DFT results

evGW0@r2SCAN run on orthorhombic cadmium diphosphide, -1.5% [010] uniaxial strain finished: calculated smallest direct gap = 2.555 eV [experimental value: unstrained CdP2 (P43212): band gap 2.02 eV (single crystal, 293 K)]
PBEsol run on In4P3Sb (space group Amm2), +1.5% (100) biaxial strain (remark: without LO-TO splitting) finished: highest zone-center phonon = 296 cm-1
optB88-vdW run on ceria (CeO2) (space group Fm-3m), -1.6% biaxial strain in the (001) plane finished: volume = 13.6 Å³/atom [experimental value: unstrained CeO2 (Fm-3m): volume 13.20 Å³/atom (diffraction)]
PBEsol run on MnCo2Ge (space group Fm-3m), at 10 GPa (remark: without LO-TO splitting) finished: highest zone-center phonon = 299 cm-1